Computed values

According to GGA-PBE, Sr2MgReO6 [C2/m] has a volume of 12.6 A^3/atom. As measured, Sr2MgReO6 (I4/mmm) has a volume of 12.30 Å³/atom (diffraction).